First-principles data

Task: estimate the sX-LDA result for MgCu2SnSe3Te [Cm].
Answer: theoretical minimum vertical band gap 1.015 eV

Q: What does r2SCAN give for Mg2PbGeAs4 [I-4]?
A: The theoretical minimum vertical band gap is 0.669 eV.

Task: estimate the LDA result for CaBeF4 [I41/a].
Answer: theoretical minimum vertical band gap 7.789 eV

Q: What does HSE06+D3 give for Te2Se [P63mc] (uniaxial [1-100] strain of +2%)?
A: The theoretical minimum vertical band gap is 0.833 eV, the strain-induced change in total energy is 2.183 meV atom⁻¹ and the axial stress under uniaxial loading (tensile positive) is 1.116 GPa.

In the lab, Cd0.6Mg0.4Te (alloy, F-43m) shows a band gap of 2.35 eV (film, 5 K).
Task: estimate the DD-r2SCANH+SOC result for Mg2Cd3Te5 [I-4m2].
Answer: theoretical minimum vertical band gap 2.335 eV

When AlN (F-43m) is measured, the smallest direct gap is 5.93 eV (film, spectroscopic ellipsometry).
Q: What does PBEsol+D3(BJ) give for AlN [Fm-3m] (+1% biaxial strain parallel to (001))?
A: The theoretical minimum vertical band gap is 5.560 eV.

Task: estimate the HSE06 result for Na2TlPS4 [I-42m].
Answer: theoretical minimum vertical band gap 3.888 eV

Task: estimate the M08-HX result for TiSi3C4 [P3m1] (uniaxial [1-100] strain of +1.6%).
Answer: theoretical minimum vertical band gap 4.477 eV

Task: estimate the PBEsol result for Cs2BiOF5 [I4mm] (on the lattice of Cs2SbOF5).
Answer: theoretical minimum vertical band gap 1.824 eV

Q: What does B1WC give for Mg3SnTe4 [I-42m]?
A: The theoretical minimum vertical band gap is 2.240 eV.

Task: estimate the DD-r2SCANH+SOC result for Al4O4I3Br [Cm] (lattice fixed to that of Sc4O4I3Br).
Answer: theoretical minimum vertical band gap 3.782 eV

Measurements on AgGaSe2 (I-42d) find a band gap of 1.8 eV.
Q: What does HSE12 give for AgGaSe2 [P-4m2]?
A: The theoretical minimum vertical band gap is 1.264 eV.